DFT results

Crystal	Symmetry	System	Theory	Remark	Result	measured
Al2AsInP2	Cm, no. 8	-	PBE	doubtful	electron band mass 0.12 m₀	-
Bi3GeScSe7	P3m1, no. 156	[0001], [11-20] shear strain component = +3.6%	r2SCAN+rVV10	-	average nearest-neighbor distance 2.791 Å; distance from germanium to the closest atom in its first coordination shell 2.790 Å; distance from Ge to its farthest first-shell neighbor 2.842 Å	-
K4AsF	R-3m	-	PBEsol	-	density 2.322 g/cm3; average nearest-neighbor distance 2.878 Å; unit-cell parameter a 5.735 Å; c 18.86 Å; mean distance between the K site and its first-shell neighbors 3.266 Å	-
Tl2Na2PBr	P4mm	-	HSE06@PBE	-	calculated smallest valence-to-conduction band gap at the same k-point 0.922 eV	-
N5Nb2Ti3	R-3m, no. 166	under 3 GPa	PBE	-	cell volume per atom 10 Å³ per atom	-
D023 ZrAl3	I4/mmm	-	MACE-MPA-0 (machine-learned potential)	-	formation enthalpy -0.5 eV/atom	formation enthalpy -206.4 kJ/mol (D023 tetragonal (tI16), 298 K, solution calorimetry in liquid Al)
In4N3As	P3m1	-	r2SCAN+rVV10	doubtful: it includes the strain energy of another functional's geometry	formation enthalpy -0.1 eV/atom	-
ordered Si0.5Ge0.5	Pmna, no. 53	[100], [010] shear strain component = +4.5%	PW91	without LO-TO splitting	maximum zone-center phonon frequency (no LO-TO splitting) 475 1/cm	Si0.5Ge0.5 (diamond-type random alloy, Fd-3m): highest zone-centre phonon 490 cm⁻¹ (film, 300 K, Raman scattering)
ordered Mg0.5Zn0.5O	Pmn21, no. 31	(001) plane strained biaxially by +0.8%	r2SCAN	-	calculated smallest valence-to-conduction band gap at the same k-point 2.287 eV	Mg0.5Zn0.5O (alloy, P63mc): band gap 4.5 eV (film)
cubic cesium lead bromide	-	(111) plane strained biaxially by +2%	PET-OMat-S (machine-learned potential)	-	strain energy 1.967 meV per atom; mean in-plane stress σ∥ (positive = tensile) 0.368 GPa	-
Mo2TaW	Fm-3m, no. 225	-	PBE	without LO-TO splitting	maximum zone-center phonon frequency (no LO-TO splitting) 228 1/cm	-
In5Ga3O12	P1	+2% biaxial strain in the (001) plane	PBE	-	calculated bandgap energy 1.0 eV	-